{"formula": "HgMnSe2", "sg": "R3m", "xc": "r2SCAN+rVV10", "remark": "not the ground state", "theoretical VBM–CBM gap [eV]": 0.00}
{"formula": "BaY", "sg": "Pmmn", "xc": "DFT (r2SCAN)", "remark": "doubtful", "bulk resistivity at room temperature [uOhm cm]": 161.0}
{"formula": "Zr2GaP", "sg": "R-3m", "xc": "BLYP", "density of states within about 0.2 eV of the Fermi energy [states/eV per atom]": 0.330, "Fermi-surface average of vF [10⁵ m/s]": 3.376}
{"formula": "Fr2ZnF5", "sg": "P4/mmm", "case": "-1% axial strain in the [110] direction", "xc": "optB88-vdW", "remark": "doubtful: the average over energy may be far from the value at the Fermi level itself, and can even change the other way", "density of states within about 0.2 eV of the Fermi energy [states/eV per atom]": 0.895}
{"formula": "ordered Sn0.75Ge0.25Se2", "sg": "C2", "xc": "DFT (r2SCAN)", "bulk elastic modulus [GPa]": 15}
{"formula": "TiNbN2", "sg": "I41/amd", "xc": "PBEsol+DMFT", "maximum PM-phase persistent d-shell moment [μB]": 0.097, "max. instantaneous d moment [μB]": 1.590, "quasiparticle mass enhancement 1/Z": 1.159}
{"formula": "Hg2GeTe4", "sg": "I-4", "xc": "MACE-MPA-0+D3(BJ) (machine-learned potential)", "lowest zone-centre optic mode frequency (negative when imaginary) [1/cm]": 31.64}
{"formula": "LaCuS2", "sg": "P-421m", "xc": "hybrid DFT (HSE06)", "theoretical VBM–CBM gap [eV]": 2.15}
{"formula": "Hf3MoN4", "sg": "I4/mmm", "xc": "PBEsol+DMFT", "maximum PM-phase persistent d-shell moment [μB]": 0.351, "max. instantaneous d moment [μB]": 1.635, "quasiparticle mass enhancement 1/Z": 1.209}
{"formula": "MgTiRu2", "sg": "P4/mmm", "xc": "DFT (r2SCAN)", "D_calc [g cm⁻³]": 7.767, "avg. NN distance rNN [angstrom]": 2.644, "unit-cell edge length a [angstrom]": 3.075, "unit-cell parameter c [angstrom]": 6.201, "⟨d⟩ from the Ti site to its 8 NNs [angstrom]": 2.617}
{"formula": "SnPb4SeTe4", "sg": "C2/m", "case": "-1% uniaxial strain along [001]", "xc": "SG4", "strain energy [meV per atom]": 0.393, "σ_uniaxial (tensile > 0) [GPa]": -0.389}
{"formula": "GeSi3", "sg": "P-4m2", "case": "at 1.5 GPa", "xc": "revTPSS", "atomic volume [Å3/atom]": 20.0}
{"formula": "GaAl2As3", "sg": "P3m1", "case": "+2% biaxial strain parallel to (10-10)", "xc": "PET-MAD-S 1.6 (machine-learned potential)", "strain energy [meV per atom]": 7.972, "⟨σ∥⟩ (tension positive) [GPa]": 2.684}
{"formula": "ZrTiGe", "sg": "I4/mmm", "xc": "vdW-DF2", "remark": "doubtful: it includes the strain energy of another functional's geometry", "formation energy from the elements [eV/atom]": -0.52}
{"formula": "CsHS", "sg": "I4mm", "xc": "SCAN", "atomic volume [Å3/atom]": 33.3}
{"formula": "fcc Ag", "case": "-1% axial strain in the [110] direction", "xc": "hybrid DFT (HSE06)", "theoretical VBM–CBM gap [eV]": 0.00, "experiment": "unstrained Ag (Fm-3m): band gap 0 eV (a metal, no gap)"}